Computed values

Task: estimate the r2SCAN meta-GGA result for the (1 0 0) surface plane of tetragonal ordered Hf0.5Zr0.5S2 in I-4m2 (10.1 Å thick layer).
Answer: surface energy γ 0.34 J/m2

Task: estimate the r²SCAN+D3(BJ) result for As substituting for Te (site 8 of 8) in WMo2SnTe8 in Pm (1 in 16).
Answer: lattice parameter a 6.314 Å, unit-cell parameter b 3.543 Å, c 14.16 Å, average distance from the impurity site to the 3 nearest atoms 2.570 Å and ΔV_atom/V_atom -1.607 %

Q: What does PBE+D3(BJ) give for Hf2SeS3 in Cm?
A: The mean interatomic distance between sulfur and its 3 nearest neighbouring atoms is 2.542 Å and the mean interatomic distance between selenium and its 3 nearest neighbouring atoms is 2.668 Å.

Measurements on Pt2Si (I4/mmm) find a work function of 5.6 eV (approximate mid-value of reported values).
Task: estimate the DFT (PBEsol) result for the (1 0 0) surface plane of tetragonal Pt2Si in I4/mmm (5.9 Å thick layer).
Answer: E_vac − E_F 5.12 eV

Task: estimate the DFT (PBE) result for the point defect Ta_W in trigonal WMo2 in P-3m1 (1 of 9 replaced) (remark: doubtful: it includes the strain energy of another functional's geometry).
Answer: ΔE_sub -0.47 eV

Q: What does MEAM (force field) give for the (100) surface of PtCu5 in C2/m (5.2 Å film)?
A: The surface energy γ is 1.26 J/m2.

Task: estimate the DFT (PBE) result for the (0001) surface of β-Si3N4 in P63/m (4.4 Å film).
Answer: nearest-neighbor distance averaged over all atoms 1.675 Å, distance between the top and bottom atomic planes of the slab 3.610 Å and shortest interatomic distance d_min 1.616 Å

Q: What does DFT (PBEsol) give for Al substituting for Si (next to 5 Co, 3 Ni, 2 Si and 2 Ti) in TiCo2NiSi2 in Pmc21 (25% Al)?
A: The D(E) averaged from about 0.4 eV below to about 0.4 eV above E_F is 0.675 states/eV per atom.

Q: What does DFT (PBE) give for the (11-20) surface plane of trigonal Sn2CGe in P3m1 (3.9 Å thick layer)?
A: The IP is 4.16 eV.

Q: What does optB88-vdW give for the (0 1 0) surface plane of monoclinic BaN2 in C2/c (4.4 Å thick layer)?
A: The D(E) averaged from about 0.2 eV below to about 0.2 eV above E_F is 0.636 states/eV per atom.

Q: What does r²SCAN+rVV10 give for the (010) surface of WMo in Cmmm (9.0 Å film) (remark: doubtful: it includes the strain energy of another functional's geometry)?
A: The surface energy γ is 3.60 J/m2.

Q: What does DFT (PBE) give for the point defect C_N (next to 3 Ga and 1 In) in rhombohedral In2GaAl2N5 in R3m (1 of 15 replaced)?
A: The lattice parameter a is 3.306 Å, the c is 41.23 Å, the average distance from the impurity site to the 4 nearest atoms is 2.050 Å and the ΔV_atom/V_atom is 0.445 %.

Task: estimate the MACE-MPA-0 (machine-learned potential) result for monoclinic RuCoPdNiSi8 in Cm.
Answer: E_f -0.34 eV per atom

Q: What does rSCAN give for the point defect P_S in rhombohedral ordered ZnS0.5Se0.5 in R3m (14.3% P substitution)?
A: The calculated largest gap near E_F is 2.185 eV and the calculated energy gap between occupied and unoccupied states is 0.000 eV.

Experiment gives AlP (F-43m) a band gap of 2.5 eV (sphalerite, 298 K).
Task: estimate the HSE06 hybrid DFT result for B3 AlP.
Answer: calculated VBM–CBM gap 2.43 eV

Q: What does DFT (PBE) give for rhombohedral Pr2TiAlO6 in R-3?
A: The E_f is -3.25 eV per atom.

When the (110) surface of ZnS (F-43m) is measured, the ionisation energy is 7.5 eV ((110) face, photoemission).
Task: estimate the DFT-LDA result for the (110) surface of zinc-blende ZnS in F-43m (9.6 Å film).
Answer: IP 6.28 eV

In experiments on undoped ZrO2 (tetragonal, P42/nmc), the band gap is 5.8 eV.
Q: What does PBE0@PBE give for the point defect v_Zr^{×} in tetragonal ZrO2 (24-atom supercell)?
A: The calculated largest gap near E_F is 2.975 eV, the calculated energy gap between occupied and unoccupied states is 2.653 eV, the total spin moment m_s of the cell is 4 μB and the maximum site-projected spin moment is 0.440 μB.

Task: estimate the DFT (PBE) result for the (0 0 1) surface plane of orthorhombic MnFe2 in Fmmm (12.1 Å thick layer).
Answer: surface energy γ 2.51 J/m2

Task: estimate the r2SCAN meta-GGA result for the (11-20) surface plane of rhombohedral ordered NaCl0.5Br0.5 in R-3m (4.0 Å thick layer).
Answer: electron affinity χ 1.67 eV

Q: What does SevenNet-l3i5 (machine-learned potential) give for the point defect Zn_Pt in rhombohedral PtAu4 in R-3m (1 of 7 replaced)?
A: The ΔE_sub is -0.74 eV.

Q: What does PW91 give for the (1 0 0) surface plane of MnP-type PdSi in Pnma (11.1 Å thick layer) (remark: doubtful: it includes the strain energy of another functional's geometry)?
A: The surface energy γ is 1.47 J/m2.

Task: estimate the DFT (PBEsol) result for the (1 0 0) surface plane of rutile VO2 in P4_2/mnm (6.8 Å thick layer).
Answer: nearest-neighbor distance averaged over all atoms 1.825 Å, distance between the top and bottom atomic planes of the slab 6.474 Å and shortest interatomic distance d_min 1.773 Å

Q: What does DFT (PBEsol) give for monoclinic InGaO3?
A: The lattice parameter a is 13.00 Å, the unit-cell parameter b is 3.230 Å, the c is 6.015 Å and the lattice parameter β (conventional cell) is 101.8 degrees.

Task: estimate the optB86b-vdW result for the (111) surface of MnCo3 in Pm-3m (7.9 Å film) (remark: doubtful).
Answer: D(E) averaged from about 0.2 eV below to about 0.2 eV above E_F 1.862 states/eV per atom

Q: What does LAK give for the (001) surface of rock-salt CdS in Fm-3m (5.4 Å film) (remark: doubtful: it includes the strain energy of another functional's geometry)?
A: The surface energy γ is 0.28 J/m2.

Q: What does EAM (force field) give for the (11-20) surface of B82-Zr2Al in P63/mmc (4.9 Å film)?
A: The surface energy γ is 1.12 J/m2.

Q: What does DFT (PBE) give for the (1 0 0) surface plane of orthorhombic ordered CdS0.8Se0.2 in Imm2 (4.2 Å thick layer) (remark: doubtful: it includes the strain energy of another functional's geometry)?
A: The surface energy γ is 0.35 J/m2.

Task: estimate the DFT-LDA result for In3GaPSb3 in Pmm2.
Answer: volume 29.5 A^3/atom

Experimentally, MgO (Fm-3m) has a surface energy of 1.2 J/m² (single crystal, solid-vapour).
Q: What does DFT (PBEsol) give for the (11-20) surface of h-MgO in P63/mmc (7.0 Å film)?
A: The surface energy γ is 1.24 J/m2.

Q: What does DFT (PBE) give for the point defect N_O (4-fold site) in monoclinic InCu7O4 in P2/m (1 of 8 replaced) (remark: doubtful: it includes the strain energy of another functional's geometry)?
A: The ΔE_sub is 2.18 eV.

Task: estimate the PBEsol+D3 result for monoclinic HgZn5Te6 in Cm.
Answer: orientationally averaged effective hole mass (harmonic average) 0.157 m_e